PBEsol predicts that InSc3YN5 (space group Imm2, No. 44) (at 10 GPa) has an average volume per atom of 11.5 Å³ per atom.
WC predicts that LaH2F (space group P6/mmm) has a calculated direct band gap of 2.400 eV.
PBE gives SnCaSe2 (space group R-3m, No. 166) an electron band mass of 0.20 m₀.
PBEsol gives CdPbS2 (space group Pmn2_1, No. 31) an E_f of -0.50 eV/atom.
PBEsol0 gives WTiLi2O6 (space group R3, No. 146) a calculated direct band gap of 5.008 eV.
SevenNet-0 (machine-learned potential) gives AlGa4As5 (space group Imm2, No. 44) (-0.75% uniaxial strain along [100]) a ΔE vs. the undeformed cell of 0.313 meV atom⁻¹ and a uniaxial stress (tension positive) of -0.571 GPa.
PBE gives wurtzite ZnO (space group P63mc) (+1.5% biaxial strain in the (11-20) plane) a lattice strain perpendicular to the (11-20) planes of -1.538 %.
PBE0@PBE predicts that greenockite (CdS) (-1.2% biaxial strain in the (0001) plane) has a calculated direct band gap of 2.808 eV. Experimentally, unstrained CdS (P63mc) has a band gap of 2.4 eV (295 K).
PBE predicts that C40 VSi2 (space group P6_422, No. 181) (-4.5% biaxial strain in the (10-10) plane, other dimensions held) has a calculated band gap of 0.00 eV. As measured, unstrained VSi2 (P6222) has a band gap of 0 eV (a metal, no gap).
LDA predicts that Zn2PI (space group P3m1, No. 156) has a calculated direct band gap of 0.891 eV.
PET-MAD-S 1.6+D3(BJ) (machine-learned potential) predicts that Ga3AlO6 (space group Cm, No. 8) (-0.75% biaxial strain in the (001) plane) has a ΔE vs. the undeformed cell of 1.299 meV atom⁻¹ and a mean biaxial stress (tension positive) of -2.777 GPa.
PBE+D3(BJ) predicts that 1T-HfS2 (+0.75% shear strain between [1-100] and [0001]) has a lowest zone-center optical phonon frequency (negative if imaginary) of 151.6 1/cm, an average ε∞ of 9.035 and a direction-averaged n(0) of 3.006. In experiments on unstrained HfS2 (P-3m1), the electronic permittivity is 6.3 (in the basal plane, FTIR micro-reflectance) and the refractive index is 2.49.
WC gives antiperovskite Co3SnC (space group Pm-3m) (no spin) (remark: doubtful: it includes the strain energy of another functional's geometry) a total energy with respect to the ferromagnetically initialised solution of 10.46 meV per Co atom.
PBE+D3(BJ) predicts that Pt2SnSe6 (space group P-3m1, No. 164) (+3% uniaxial strain along [0001]) has an average volume per atom of 22.1 Å³ per atom.
PBE+D3(BJ) gives AlAgOSe (space group Pmm2, No. 25) (at 2 GPa) an average vF of 4.942 10⁵ m/s.
PBEsol gives Sb2POCl (space group P4/nmm, No. 129) an a-axis lattice constant of 3.874 Å, a lattice constant c of 13.58 Å, a volumetric mass density of 5.312 g/cm³ and a ⟨dNN⟩ of 2.546 Å.